{"formula": "Ba1 S3 Te1", "sg": "No. 160", "xc": "r2SCAN", "E_form [eV atom⁻¹]": -0.8}
{"formula": "B1 Be1 Ga2 Th1", "sg": "No. 107", "xc": "r2SCAN", "E_form [eV atom⁻¹]": -0.2}
{"formula": "Cl6 Cu1 Ge1 Ho1", "sg": "No. 146", "xc": "r2SCAN", "E_form [eV atom⁻¹]": -1.6}
{"formula": "BaHgS2", "sg": "Pmc21", "xc": "r2SCAN+rVV10", "E_form [eV atom⁻¹]": -1.4}
{"formula": "O6 Pb2 Sb1 Y1", "sg": "No. 225", "xc": "r2SCAN", "E_form [eV atom⁻¹]": -2.0}
{"formula": "KHCO2 (potassium formate)", "sg": "No. 63", "experiment": "formation enthalpy -679.7 kJ/mol (298.15 K, critically evaluated thermochemical data)", "xc": "r2SCAN", "E_form [eV atom⁻¹]": -1.4}
{"formula": "K1 Li1 Na2 O8 S2", "sg": "No. 143", "xc": "r2SCAN", "E_form [eV atom⁻¹]": -2.0}
{"formula": "MgNb2O4", "sg": "Pmma", "xc": "r2SCAN", "E_form [eV atom⁻¹]": -2.7}
{"formula": "Li3MgN", "sg": "P-3m1", "xc": "r2SCAN", "E_form [eV atom⁻¹]": -0.4}
{"formula": "Cu2 Nb8 O21", "sg": "No. 12", "xc": "r2SCAN+rVV10", "E_form [eV atom⁻¹]": -2.7}
{"formula": "Cs1 O2 Sb1", "sg": "No. 15", "xc": "HSE06+D3", "E_form [eV atom⁻¹]": -1.6}
{"formula": "Cd3 Ge4 O12 Zn1", "sg": "No. 88", "xc": "r2SCAN", "E_form [eV atom⁻¹]": -1.7}
{"formula": "Nb1 Ni1 Te2", "sg": "No. 53", "xc": "r2SCAN+rVV10", "E_form [eV atom⁻¹]": -0.5}
{"formula": "Mg1 Pt2 Zr1", "sg": "No. 225", "xc": "r2SCAN", "E_form [eV atom⁻¹]": -1.0}
{"formula": "Mg1 Sc3", "sg": "No. 221", "xc": "r2SCAN", "E_form [eV atom⁻¹]": 0.0}
{"formula": "Pt5 Sb1 Tl1", "sg": "No. 123", "xc": "r2SCAN", "E_form [eV atom⁻¹]": -0.2}
{"formula": "Cs3 O6 Te2 Tl1", "sg": "No. 8", "xc": "HSE06", "E_form [eV atom⁻¹]": -1.3}
{"formula": "Hg1 I2 O2 Sr2", "sg": "No. 12", "xc": "r2SCAN+rVV10", "E_form [eV atom⁻¹]": -2.0}
{"formula": "Cu1 Lu1 Sr1 Te3", "sg": "No. 63", "xc": "r2SCAN", "E_form [eV atom⁻¹]": -1.4}
{"formula": "TaF5 (tantalum pentafluoride)", "sg": "No. 12", "experiment": "TaF5 (monoclinic, C2/m): formation enthalpy -1903.3 kJ/mol (298 K)", "xc": "HSE06", "E_form [eV atom⁻¹]": -3.4}
{"formula": "Al2 Pt2 Sr1", "sg": "No. 129", "xc": "r2SCAN+rVV10", "E_form [eV atom⁻¹]": -1.0}
{"formula": "Cu1 K1 Te3 Ti1", "sg": "No. 20", "xc": "r2SCAN", "E_form [eV atom⁻¹]": -0.8}
{"formula": "Ga1 Ge1 Te2 Zr2", "sg": "No. 115", "xc": "r2SCAN", "E_form [eV atom⁻¹]": -0.8}
{"formula": "Cu1 I1 Te1 Zn1", "sg": "No. 160", "xc": "HSE06", "E_form [eV atom⁻¹]": -0.5}